Simulation summary

LiNa2Se3 in Cmcm (on the lattice of Na2LiS3) was studied in DFT-r2SCAN, where its electronic DOS in a window of about ±0.4 eV centered on the Fermi energy equals 0.268 states/eV per atom.

Within DFT-PBEsol, Hf2O8SiSn in I-4m2 (+1.5% biaxial strain in the (100) plane) (remark: without LO-TO splitting) is found to have a highest phonon wavenumber at q = 0 (without LO–TO splitting) of 910 cm⁻¹.

TiW in Pm-3m (-0.5% biaxial strain in the (001) plane) was studied in DFT-PBEsol (remark: without LO-TO splitting), where its highest phonon wavenumber at q = 0 (without LO–TO splitting) equals 251 cm⁻¹.

Within DFT-PBE, Ge3N8Si3 in C2 (+1.2% biaxial strain in the (010) plane) is found to have a maximum first-shell Ge–neighbour separation r_max of 1.891 Å and a (010) out-of-plane strain of -1.241 %.

HgMgTe2 in P4/mmm was studied in MACE-MPA-0 (machine-learned potential), where its elastic constant C44 equals 14.46 GPa, its Hill-averaged Poisson ratio equals 0.318, its polycrystalline longitudinal elastic wave velocity v_l equals 3.022 km s⁻¹, its aggregate shear-wave velocity V_S equals 1.561 km s⁻¹ and its elastic-constant Debye temperature T_D equals 169.8 K.

Within PBE+D3, O2Sn in P3_121 (remark: doubtful: it includes the strain energy of another functional's geometry) is found to have a total-energy difference E − E_P3221 of 0.02 meV atom⁻¹.

AlTaO4 in C2/m (-3.6% biaxial strain in the (001) plane) was studied in PET-OMAD-S (machine-learned potential), where its cell volume per atom equals 11.2 Å³/atom. Experimentally, unstrained AlTaO4 (C2/m) has a volume of 11.73 Å³/atom (diffraction).

Within optB88-vdW, GaNbO4 in P-4m2 is found to have a cell volume per atom of 10.6 Å³/atom. In experiments on GaNbO4 (C2), the volume is 12.59 Å³/atom (diffraction).